First-principles data

We ran DFT-LDA on Sc2Ge2Te5 in P-3m1 (+3% biaxial strain in the (0001) plane) and found that its computed direct band gap is 0.644 eV. We ran GGA-PBEsol on wurtzite GaP and found that its computed direct band gap is 1.370 eV. Experimentally, GaP (P63mc) has a band gap of 2.19 eV (nanostructure, film, 10 K, photoluminescence excitation). When NaNbO₃ in R3m, rhombohedral (biaxially strained by -1.5% in the (0001) plane) is calculated with GW (G₀W₀@PBE), the computed direct band gap is 4.816 eV. As measured, unstrained NaNbO3 (Pbcm) has a smallest direct gap of 4.45 eV (295 K, spectroscopic ellipsometry). When ordered Ge₀.₅Si₀.₅C in P3m1, trigonal (biaxially strained by +2.4% in the (112̄0) plane) is calculated with HSE06 hybrid DFT, the computed direct band gap is 4.490 eV.